Simulation summary

1. Al1 Ga2 N3 (space group #156), temperature: 300: r2SCAN κL along c at room temperature (r2SCAN-BTE) 72.48 W/m-K, r2SCAN isotope effect P = (κ_pure − κ_nat)/κ_nat on the lattice thermal conductivity at room temperature 12.5 %
2. O3 Y2 (space group #167), temperature: 300: r2SCAN phonon thermal conductivity κph in the direction where it is highest, from the Boltzmann equation with r2SCAN at room temperature 13.74 W/m-K, lattice contribution to the thermal conductivity at room temperature (directional average, single isotope per element, r2SCAN + BTE) 13.36 W/m-K, τ_4ph⁻¹/τ_tot⁻¹ for heat-carrying modes (r2SCAN-BTE, T = 300 K) 3.3 %, Λ at κ_cum/κL = 0.5 (r2SCAN phonon BTE, 300 K) 92.7 nm, κph,a (300 K, r2SCAN BTE) 13.74 W/m-K, lattice thermal cond. κ_latt ∥ b (T = 300 K, r2SCAN, Boltzmann eq.) 13.74 W/m-K [expt.: O3 Y2 (cubic, Ia-3): thermal conductivity = 13.5 W/(m K) (single crystal, 300 K)]
3. C1 F6 O1 (space group #44): HSE06+D3 mean atomic volume 18.6 Å^3/atom
4. Cs5 K1 O7 Ti2 (space group #4), temperature: 300: Boltzmann equation in PET-MAD, on a structure that the potential relaxed and DFT didn't MLIP-BTE fraction of phonon thermal conductivity arising from intermode tunneling at room temperature 51.44 %, MLIP-BTE ratio of four-phonon to total scattering for heat-conducting modes at room temperature 17.7 %, thermal-conductivity-weighted median phonon mean free path at room temperature from the BTE with a machine-learning interatomic potential 5.6 nm, a-axis lattice thermal conductivity at room temperature (BTE, machine-learned potential) 0.47 W/m-K, lattice thermal conductivity along the b axis at room temperature from the Boltzmann transport equation with a machine-learning potential 0.50 W/m-K, lattice thermal conductivity along [001] at room temperature obtained by solving the BTE with MLIP force constants 0.42 W/m-K
5. ScMnPd2 (space group P4/mmm): r2SCAN formation energy per atom -0.70 eV/atom
6. I2 Pt1 (space group #58), temperature: 600, bands: hse06, carriers: electrons, doping: 19: strained cells' levels (r2SCAN, without spin-orbit coupling) deformation potential Ξ of the conduction band 0.5 eV
7. Ga4 Mg3 Nb1 Ni8 (space group #221): a learned potential, quasi-harmonic to first order, on a structure that the potential relaxed and DFT didn't direction-averaged linear CTE at room temperature (MLIP) 14.7 10⁻⁶/K, mean linear thermal expansion coefficient from 300 to 1000 K predicted by a machine-learning potential 15.4 10⁻⁶/K, MLIP-predicted mode-averaged Gruneisen parameter at room temperature 1.98, thermal pressure coefficient at room temperature from a machine-learning potential 5.93 MPa/K, αa(300 K) from a machine-learned interatomic potential 14.7 10⁻⁶/K, coefficient of thermal expansion in the b direction at room temperature calculated with a machine learning interatomic potential 14.7 10⁻⁶/K
8. Po2 Te1 (space group #164): rev-vdW-DF2 formation energy per atom -0.01 eV/atom
9. Ba1 Ni1 O2 (space group #129): r2SCAN+U mean atomic volume 14.8 Å^3/atom [expt.: Ba1 Ni1 O2 (Cmcm): volume = 15.58 Å³/atom (diffraction)]
10. Hg1 Ta2 (space group #139): r2SCAN magnetic moment per atom 0.00 μ_B/atom
11. Cd1 Hg1 Mg2 S4 (100) surface (space group #25): r2SCAN γ_surf 0.51 J/m^2
12. Li1 O2 Ti1 (100) surface (space group #141): r2SCAN work function φ 2.00 eV
13. Be2 Fe1 Si3 (space group #108): r2SCAN formation energy per atom -0.03 eV/atom
14. NaLiC12 (space group Immm): r2SCAN G 107 GPa, E 257 GPa
15. melanotekite (Pb₂Fe₂Si₂O₉), (010) facet: r2SCAN+U γ_surf 0.60 J/m^2
16. Nb1 Te7 Zr2 (space group #139), carriers: electrons: HSE06 effective mass m* of electrons along the axis of smallest mass from the HSE06 hybrid functional 0.34 m_e, HSE06 electron effective mass along the heaviest direction 1.13 m_e, assured electron density-of-states effective mass (HSE06) 0.39 m_e, electron Fermi-surface complexity factor calculated with the HSE06 hybrid functional 3.6, assured Nv*K* for electrons (HSE06) 0.9, minimum vertical separation between the two lowest conduction bands near the CBM (HSE06) 0.64 eV
17. Al1 Rh3 Zn2 (space group #123): r2SCAN mean atomic volume 13.2 Å^3/atom
18. F4 Li1 O1 W1 (space group #85): r2SCAN+U G 19 GPa, E 46 GPa
19. Cd1 Ge4 Se1 Te4 (space group #156): r2SCANh total (electronic + ionic) dielectric constant 59.3
20. BaTiSb (space group P4/nmm): r2SCAN mean atomic volume 34.8 Å^3/atom
21. ordered Mg₀.₅Cd₀.₅S (space group #26): HSE06 formation energy per atom -1.18 eV/atom
22. ZnB2O4 (space group I-4), temperature: 300, mass of: Zn, mass: 9.0: Boltzmann equation in the hybrid HSE06, with Zn's mass set to 9 HSE06 Boltzmann-transport mean phonon thermal conductivity at room temperature with mass substitution on one element 62.56 W/m-K, largest principal value of the HSE06 BTE lattice thermal conductivity tensor at room temperature after mass substitution on one element 63.04 W/m-K, smallest principal value of the HSE06 BTE lattice thermal conductivity tensor at room temperature with the mass of one element artificially altered 61.61 W/m-K, κL,max/κL,min at room temperature (HSE06 phonon BTE, mass of one element altered) 1.02, average κL without isotope scattering at room temperature (HSE06 BTE, one element's mass modified) 63.72 W/m-K, average phonon linewidth-to-frequency ratio at room temperature from the HSE06 Boltzmann transport equation with the mass of one element altered 0.53 %
23. B1 H2 N1 O1 (space group #19): HSE06+D3 magnetic moment per atom 0.00 μ_B/atom
24. LuCuZn2Te4 (space group R3m): an optimally tuned hybrid with spin-orbit coupling calculated electronic band gap 1.10 eV
25. B4 Os3 Rh1 Sr1 (space group #82): r2SCAN mean atomic volume 12.1 Å^3/atom
26. Pd2 Te3 (space group #167): PBEsol mean atomic volume 23.6 Å^3/atom
27. SrIn2As2 (space group P63/mmc): HSE06+D3 formation energy per atom -0.74 eV/atom
28. As4 Si1 Sn1 Zn2 (space group #121): HSE06 calculated minimum direct energy gap 0.83 eV
29. Ni3ZnN (space group Pm-3m): r2SCAN formation energy per atom -0.17 eV/atom
30. BeSiSb2 (space group I-42d): r2SCAN+rVV10 bulk modulus B0 64 GPa
31. As1 In4 Se3 (space group #221): Meep, on r2SCAN wire-grid extinction ratio (ER) at λ = 365 nm 35.3 dB, wire-grid transmission for the passed polarisation at 365 nm 65 %
32. Li1 Nd2 O3 (space group #59): r2SCAN density ρ 6.52 g/cc, decomposition energy (negative if stable) 135 meV/atom, density of states at the Fermi level 0.25 per eV per atom